Calculated properties

Q: What does r2SCAN meta-GGA give for monoclinic CuNb$_{3}$O$_{8}$ [P2$_{1}$/c, monoclinic]?
A: The mean atomic volume is 11.6 Å³/atom.
Measurements on it find a volume of 11.67 Å³/atom (diffraction).

Task: estimate the DFT (PBEsol) result for hexagonal YGa$_{2}$ [P6/mmm, hexagonal].
Answer: heat of formation -0.72 eV per atom
In the lab, it shows a formation enthalpy of -204.3 kJ/mol (powder, high-temperature direct synthesis calorimetry).

Q: What does revTPSS give for hexagonal Bi$_{2}$Ge$_{3}$O$_{9}$ [P6$_{3}$/m, hexagonal]?
A: The unit cell dimension a is 6.998 Å and the cell length c is 10.034 Å.
Measurements on Bi2Ge3O9 (P63/m) find a = 7.006, c = 9.786 Å (diffraction).

Q: What does r2SCAN+D3 give for orthorhombic Mn$_{2}$O$_{3}$ [Pbca, orthorhombic]?
A: The heat of formation is -2.10 eV per atom.
In the lab, Mn2O3 (Pbca) shows a formation enthalpy of -958 kJ/mol (orthorhombic).

Q: What does r2SCAN meta-GGA give for monoclinic CaTe$_{2}$O$_{5}$ [P2$_{1}$/c, monoclinic] (remark: of the electrons alone, at long wavelengths)?
A: The n is 1.88 and the optical anisotropy Δn is 0.167.

Task: estimate the DFT (PBEsol) result for Lu5Sn3 [P63/mcm].
Answer: unit cell dimension a 8.653 Å and cell length c 6.283 Å

Q: What does DFT (PBEsol) give for orthorhombic AgNbO$_{3}$ [Pbcm, orthorhombic]?
A: The heat of formation is -1.89 eV per atom.

Task: estimate the r2SCANh result for rock salt PbSe.
Answer: calculated E$_{g}$ 0.99 eV
Experiment gives it a band gap of 0.27 eV (halite).